## calcium titanate (CaTiO$_3$) [R$\bar{3}$], fixed CaZrO$_3$ cell
PBE0+SOC results
calculated electronic band gap: 5.81 eV
experiment: unstrained CaTiO3 (orthorhombic, Pnma): band gap = 3.6 eV

## TiNiSi [C2/m]
PBEsol results
calculated electronic band gap: 0.00 eV

## PdNi2Tl [P4/mmm]
PBEsol+DMFT results
calculated electronic band gap: 0.00 eV

## InB4PSb4 [I-4]
HSE06 results
calculated electronic band gap: 1.27 eV

## TlYTe$_2$ [R3m], fixed TlBiTe$_2$ cell
HISS results
calculated electronic band gap: 1.37 eV

## CuNb2Sb3 [P-4m2], +0.75% uniaxial strain along [001]
MN12-SX results
calculated electronic band gap: 0.00 eV

## Sn$_2$PbSi [R3m], fixed Sn$_2$GeSi cell
HSE06 results
calculated electronic band gap: 0.00 eV

## CoNiPd [Imm2]
r2SCAN results
calculated electronic band gap: 0.00 eV

## PdAu$_5$ [Cmmm]
HISS results
calculated electronic band gap: 0.00 eV

## NaYAs$_2$O$_7$ [C2]
PBEsol results
calculated electronic band gap: 3.74 eV

## ordered Hf$_{0.5}$Ti$_{0.5}$Se$_{1.5}$Te$_{0.5}$ [P3m1]
HISS results
calculated electronic band gap: 0.00 eV

## Hf$_2$Sn$_3$S$_{10}$ [P$\bar{3}$m1]
r2SCAN results
calculated electronic band gap: 1.43 eV

## Ag$_3$TlBi$_2$O$_6$ [C2/m]
HSE06 results
calculated electronic band gap: 2.33 eV

## AgAlSe2 [P-4m2]
HSE06 results
calculated electronic band gap: 1.82 eV
experiment: AgAlSe2 (I-42d): band gap = 2.55 eV

## KYIn$_2$Cl$_6$ [R3]
r2SCANh results
calculated electronic band gap: 4.62 eV

## CsCdBi [P4/nmm]
HSE12s results
calculated electronic band gap: 0.00 eV

## Al$_3$P$_2$Sb [I$\bar{4}$m2]
GW (G0W0@r2SCAN) results
calculated electronic band gap: 1.76 eV

## Hf$_2$Mo$_3$Pt [R$\bar{3}$m], fixed Hf$_2$Ta$_3$Pt cell
HSE06 results
calculated electronic band gap: 0.00 eV

## Zr$_2$PdNiZn$_2$In$_2$ [P$\bar{4}$m2]
HSE06 results
calculated electronic band gap: 0.00 eV

## silicon carbide (SiC) [Imm2], under an applied pressure of 4 GPa
vdW-DF-cx results
calculated electronic band gap: 0.22 eV
experiment: SiC (phase not stated) at ambient pressure: band gap = 2.3 eV (298 K, one of two polymorphs)

## beta′-molybdenum trioxide, biaxially strained by -2% in the (001) plane
HSE06 results
calculated electronic band gap: 2.70 eV
experiment: unstrained MoO3 (orthorhombic alpha-MoO3, Pnma): band gap = 3.2 eV

## Na2TlAsSe4 [I-42m]
LDA results
calculated electronic band gap: 1.13 eV

## ordered LiIn$_{0.5}$Ga$_{0.5}$Se$_2$ [I$\bar{4}$]
GW (G0W0@r2SCAN) results
calculated electronic band gap: 3.35 eV

## Hg$_2$Mg$_4$SeTe$_5$ [P3m1]
SOGGA results
remark: doubtful: the gap is so narrow that the bands may be crossed or inverted
calculated electronic band gap: 0.02 eV